Simulation summary

Compound	Symmetry	Case	Functional	Remark	Result	measured
Ruddlesden-Popper Sr<sub>2</sub>CoO<sub>4</sub>	-	-	r2SCAN+rVV10	-	formation energy -2.37 eV per atom	-
AgHgVO4	Fdd2	-	r2SCAN+U	-	volume 14.6 Å³ per atom	AgHgVO4 (C2): volume = 14.04 Å³/atom (293 K, diffraction)
Si<sub>2</sub>BrF<sub>7</sub>	Cm	-	rev-vdW-DF2	-	net magnetic moment 0.00 μB per atom	-
CoAlSi	P4/nmm	-	r2SCAN meta-GGA	-	volume 13.6 Å³ per atom	-
RbPt2Se3	R-3m	-	r2SCAN+rVV10	-	volume 26.2 Å³ per atom	-
caesium tetrachlorogallate	I-4	-	optB86b-vdW	-	net magnetic moment 0.00 μB per atom	-
ferrous chromate	Cmcm	-	r2SCAN+U	-	formation energy -1.67 eV per atom	-
Ca<sub>9</sub>FeO<sub>10</sub>	R-3m	double counting: following, kelvin: 600	PBEsol+DMFT at 600 K, paramagnetic	-	paramagnet's gap by DMFT 2.9 eV; paramagnet's largest lasting local moment along one axis by DMFT 3.9 μB; largest instantaneous local moment along one axis by DMFT 3.90 μB	-
TaI<sub>3</sub>Br<sub>2</sub>	Pmmn	-	r2SCAN+D4	-	density 4.58 g/cm³; energy above competing phases 45 meV/atom	-
Ag<sub>2</sub>MnSnTe<sub>4</sub>	I-42m	-	r2SCAN meta-GGA	-	density 5.66 g/cm³; energy above competing phases 2 meV/atom; cohesive energy 2.93 eV/atom	-
Tl2AlF5	P4/mbm	-	r2SCAN meta-GGA	-	density 6.15 g/cm³; energy above competing phases 12 meV/atom; cohesive energy 4.44 eV/atom	-
Sc<sub>2</sub>Ni<sub>2</sub>Sn	P4/mbm	-	the RPA on formation and cohesion (on PBEsol's orbitals)	from white Sn	formation energy by the RPA -0.62 eV per atom	-
La2CoPtO6	R-3	-	r2SCAN meta-GGA	-	density 8.38 g/cm³; cohesive energy 5.90 eV/atom	-
dicalcium ferrite	Pmmm	-	r2SCAN+U	-	largest atomic moment 3.71 μB; magnetisation 0.00 T; lead of parallel spins over the best other order -349.8 meV per magnetic atom	Ca2Fe2O5 (Pnma): ordered moment = 4.5 μB (for Fe, 4.2 K)
BaHgO<sub>2</sub>	R-3m	-	DD-r2SCANH with spin-orbit coupling	-	excess of the least direct gap over the band gap by DD-r2SCANH 0.00 eV	-
W<sub>2</sub>BeB<sub>2</sub>	Immm	-	r2SCAN meta-GGA	-	theoretical band gap 0.00 eV	-
CrS	C2/c	-	HSE06 hybrid DFT	-	largest atomic moment 3.41 μB; magnetisation 0.00 T	ordered moment = 3.4 μB (for Cr, 77 K)
PbMn<sub>19</sub>O<sub>20</sub>	P1	-	r2SCAN+U	-	formation energy -1.91 eV per atom	-
LiNi3AlO5	Cm	-	r2SCAN meta-GGA	-	volume 8.6 Å³ per atom	-
mercury titanate	R-3c	-	r2SCAN meta-GGA	-	density 8.62 g/cm³; energy above competing phases 75 meV/atom; cohesive energy 4.80 eV/atom	-
Ho<sub>3</sub>Os<sub>4</sub>Ge<sub>13</sub>	Pm-3n	-	r2SCAN meta-GGA	-	formation energy -0.33 eV per atom	-
o-lithium manganese dioxide	-	-	r2SCAN meta-GGA	-	volume 9.1 Å³ per atom	volume = 9.23 Å³/atom (diffraction)
LiGaSiO4	I212121	-	r2SCAN meta-GGA	-	net magnetic moment 0.00 μB per atom	-
Cs<sub>2</sub>PdF<sub>4</sub>	P4<sub>2</sub>/mnm	-	r2SCAN+rVV10	-	volume 23.2 Å³ per atom	-